formula; symmetry; theory; enthalpy of formation [eV per atom]; measured
Hf5MgN5; C2/m; r²SCAN; -1.65; -
Ti6ZnSb; Pm-3; r²SCAN; -0.26; -
Ho4Zr3O12; P-1; r2SCAN+rVV10; -3.94; -
V3Ti; Cmmm; r²SCAN; 0.06; -
ordered CdTe0.75Se0.25; I-42m; r²SCAN; -0.61; -
ordered AgIn0.5Ga0.5S2; I-4; r2SCAN+rVV10; -0.59; -
MgCu2Ga3; Immm; r²SCAN; -0.11; -
Bi2MgCa2; Cmc2_1; HSEsol; -0.88; -
V3NbSb4O20; P2; r2SCAN+rVV10; -1.89; -
Sn2CdTb; P4/mmm; r²SCAN; -0.47; -
antiperovskite ZnNi3N; -; r²SCAN; -0.17; -
In2AlN3; Cmc21; HSE06; -0.44; -
MgCaGeO4 olivine; -; r2SCAN+U; -2.77; -
InAuZr2; P4/mmm; r²SCAN; -0.49; -
In2Ni9Gd; P4/mbm; r²SCAN; -0.21; -
sulvanite NbCu3Se4; -; r²SCAN; -0.61; -
ordered Cs1.5K3.5Au; Cmmm; r²SCAN; -0.07; -
ordered Al2Sn0.0625Ge0.9375S; P-4; r2SCANh; -0.51; -
Ti3Ba3O8; P-1; r2SCAN+U; -3.24; -
Co12Sc2P7; P-6; r²SCAN; -0.74; -
NiRhAs; Pnma; r²SCAN; -0.40; -
Ag8In8PTe7Se8; C2; HSEsol; -0.39; -
InSe; I4/mmm; r²SCAN; -0.61; InSe (phase not stated): formation enthalpy = -28.2 kcal/mol (298 K, combustion calorimetry)
NiCaGe; P4/nmm; r²SCAN; -0.56; -
perovskite CaRbH3; -; r2SCAN+rVV10; -0.52; -
ScSe3; P2_1/m; vdW-DF-cx; -0.99; -
LaMgSi; Pnma; r²SCAN; -0.57; -
Mo2Ba3O9; R-3c; r2SCAN+U; -2.72; -
CoAg24P24S23; P1; r²SCAN; -0.13; -
cubic TaKO3; -; r2SCAN+rVV10; -2.99; formation enthalpy = -1408 kJ/mol (perovskite, powder, calorimetry)
RuMg7Li8Rb8O16; Cm; r²SCAN; -1.96; -
Mg5Ag4; P63/mcm; r²SCAN; -0.16; -